Simulation summary

r2SCAN+rVV10 run on SrHfCl6 (space group R-3) finished: mean atomic volume = 27.7 Å³ per atom
r2SCAN run on Sr3Au4Ge4 (space group Immm) finished: mean atomic volume = 23.5 Å³ per atom
r2SCAN run on NaNF (space group P2_1/c) finished: mean atomic volume = 14.6 Å³ per atom
r2SCAN+rVV10 run on Fr2PaTe3 (space group C2/m) finished: mean atomic volume = 45.7 Å³ per atom
r2SCAN run on BaSr2Ag2Sn2 (space group R-3m) finished: mean atomic volume = 32.7 Å³ per atom
r2SCAN run on LuBiO3 (space group R-3) finished: mean atomic volume = 14.9 Å³ per atom
r2SCAN run on K3PdPu2O9 (space group P-3m1) finished: mean atomic volume = 14.1 Å³ per atom
r2SCAN run on Rb4CdPu3O12 (space group Im-3m) finished: mean atomic volume = 15.7 Å³ per atom
r2SCAN+U run on Ba4Sm2Cu2O9 (space group P-4n2) finished: mean atomic volume = 16.1 Å³ per atom; vs measured: volume = 16.50 Å³/atom (diffraction)
r2SCAN+rVV10 run on Rb7K5O6 (space group Amm2) finished: mean atomic volume = 26.6 Å³ per atom
r2SCAN+rVV10 run on Eu2SeI2 (space group R-3m) finished: mean atomic volume = 36.4 Å³ per atom
r2SCAN+rVV10 run on KHgSbBr6 (space group P312) finished: mean atomic volume = 34.7 Å³ per atom